2H-MoTe$_2$, uniaxially strained by -1% along [0001] / DFT-HSE06 / theoretical lowest direct band-gap energy E$_{dir}$: 1.388 eV; vs observed: unstrained MoTe2 (P63/mmc): smallest direct gap 1.06 eV (spectroscopic ellipsometry)
LiHfPdAl (F$\bar{4}$3m) / MS2 / theoretical lowest direct band-gap energy E$_{dir}$: 1.315 eV
MgBeSn$_2$As$_4$ (I$\bar{4}$) / DFT (LDA) / theoretical lowest direct band-gap energy E$_{dir}$: 0.407 eV
Ca$_3$SnSe$_4$ (P4/mmm), (001)-plane biaxial strain: -0.8% / HSEsol / theoretical lowest direct band-gap energy E$_{dir}$: 0.520 eV